Computed values

Within GGA-PBEsol, PtRh (space group P4/mmm) is found to have a density of states within about 0.2 eV of the Fermi level of 1.744 states/eV per atom.
Within GGA-PBEsol, the HgAg₂SiTe₄(100) surface (space group I4̄2m) (9.4 Å thick layer) is found to have a theoretical smallest direct gap of 0.610 eV.
Within optB88-vdW, bismuth incorporated on the tantalum sublattice (Bi(Ta)) in WTaS₄ (space group P6̄m2) (1/4 substitution) (remark: doubtful: it includes the strain energy of another functional's geometry) is found to have a substitution energy of 6.12 eV.
The (10-10) surface of wurtzite MgTe (space group P63mc) (16.0 Å film) was studied in PET-OMAD-S+D3(BJ) (machine-learned potential), where its surface energy equals 0.50 J/m2.
Within DFT-LDA, a free-standing 2D crystal of Al₂SeS (space group R3m) (2L) (remark: doubtful) is found to have an electron affinity of 4.15 eV.
Within GGA-PBEsol, the epsilon-Ti₂N(001) surface (4.5 Å thick layer) is found to have a mean distance to the nearest neighbour of 1.952 Å, a distance between the film's outermost nuclei of 3.048 Å and a shortest distance between two atoms of 1.902 Å.
Within rev-vdW-DF2, hexagonal graphite (C) is found to have a volume of 8.7 Å³/atom. Experimentally, C (P63/mmc) has a volume of 8.82 Å³/atom (diffraction).
A free-standing 2D crystal of BiSnSbTe₄ (space group R3m) (layer number N = 1) was studied in PBE0 (remark: doubtful), where its electron affinity equals 4.08 eV.
Within MACE-MPA-0 (machine-learned potential), Ge substituting for Sn in Ti2CSn MAX phase (space group P63/mmc) (under +1.6% of biaxial strain in the (0001) plane (on the ordered crystal's own axes), 1 in 8) is found to have a substitution energy of -0.19 eV.
the Al₃PSb₂(100) surface (space group Imm2) (8.4 Å thick layer) was studied in GGA-PBEsol, where its ionization energy equals 5.17 eV.
Within GGA-PBEsol, Mo4GaS8 (space group F-43m) is found to have an energy of formation of -0.87 eV/atom.
Li₂ClF (space group P4/mmm) was studied in GGA-PBEsol (remark: doubtful: the cell and its end members may not have kept one structure), where its energy of mixing from LiF and LiCl in the Fm-3m structure equals 174.7 meV/atom.
Within r2SCAN meta-GGA, the ZrSe₂(100) surface (space group P2₁/c) (19.2 Å thick layer) is found to have an electron affinity of 5.28 eV. In experiments on ZrSe2 (P-3m1), the electron affinity is 5.02 eV ((001) face, photoemission threshold minus known band gap).
Within GGA-PBEsol, the (11-20) surface of Pb5S3SeTe (space group R3m) (4.3 Å film) is found to have a surface energy of 0.26 J/m2.
the hcp Al(112̄0) surface (space group P6₃/mmc) (21.5 Å thick layer) was studied in rSCAN, where its work function equals 4.23 eV. When Al (α-Al, fcc, Fm-3m) is measured, the work function is 4.28 eV.
A (112̄0) slab of ZnCdO₂ (roughly 8 angstroms thick, using the ordered phase's crystallographic axes, outermost cadmium atoms replaced by mercury) was studied in HSE06@PBE, where its theoretical band gap equals 2.30 eV.
The (100) surface of SiO2 (space group Pna21) (5.1 Å film) was studied in HSE06@PBE, where its ionization energy equals 9.76 eV. In the lab, SiO2 (amorphous) shows an ionisation energy of 9.4 eV.
Within GFN1-xTB (tight binding), SnSi₄Ge₅ (space group Cm) is found to have a volume of 23.9 Å³/atom.
wurtzite InSb (space group P6₃mc) was studied in PET-OMAD-S (machine-learned potential), where its energy of formation equals -0.07 eV/atom. In the lab, InSb (F-43m) shows a formation enthalpy of -30.5 kJ/mol (298.15 K).
A neutral Ca vacancy in EuGe2-type CaSi2 (space group P-3m1) (27-atom cell, Ca-rich) was studied in r2SCAN meta-GGA (remark: doubtful: it includes the strain energy of another functional's geometry), where its defect formation energy equals 2.55 eV.
Within GGA-PBE, BAlAsSb (space group Pmm2) is found to have a density of states within about 0.4 eV of the Fermi level of 0.101 states/eV per atom.
Ge₅C (space group P6̄2m) was studied in GGA-PBEsol, where its density of states within about 0.4 eV of the Fermi level equals 0.085 states/eV per atom.
Within GGA-PBE, a neutral silicon-site vacancy (V(Si)) (next to 2 Pt, 2 Si, 2 Ti and 3 Zr) in PtTiZr₂Si₄ (space group Pm) (32-atom simulation cell) (remark: doubtful: the average over energy may be far from the value at the Fermi level itself, and can even change the other way) is found to have a density of states within about 0.4 eV of the Fermi level of 0.563 states/eV per atom.
Within GGA-PBEsol, Cd₄S₂SeTe (space group R3m) is found to have an energy of formation of -0.51 eV/atom.
NbTa₃O₁₀ (space group Cm) was studied in PBE0@PBE, where its theoretical band gap equals 4.47 eV.
Within MACE-MPA-0 (machine-learned potential), a neutral In-on-Al antisite in In2AlAs3 (space group Cm) (30-atom cell, from the pure elements) is found to have a defect formation energy of 0.50 eV.
Within GGA-PBE, TiHf₂Si₃C₆ (space group P31m) (remark: doubtful) is found to have a mean electronic relative permittivity of 12.27 and a long-wavelength refractive index (mean over directions) of 3.502.
K2MgZnF6 (space group Fm-3m) was studied in r²SCAN+D3(BJ), where its transverse speed of sound in a polycrystal equals 3.546 km/s and its elastic Debye temperature equals 502.4 K.
the NaCl-type SnAs(110) surface (8.1 Å thick layer) was studied in GGA-PBE (remark: doubtful: it includes the strain energy of another functional's geometry), where its surface energy equals 0.36 J/m2.
Within HSE06@PBE, the TeSe(100) surface (space group C2) (22.3 Å thick layer) is found to have an electron affinity of 4.66 eV.
A free-standing 2D crystal of 2H-WTe₂ (2L) was studied in GLLB-SC, where its hole mass (harmonic mean over directions) equals 0.381 m_e.
TaHfN₂ (space group Amm2) was studied in optB86b-vdW, where its density of states within about 0.4 eV of the Fermi level equals 0.318 states/eV per atom.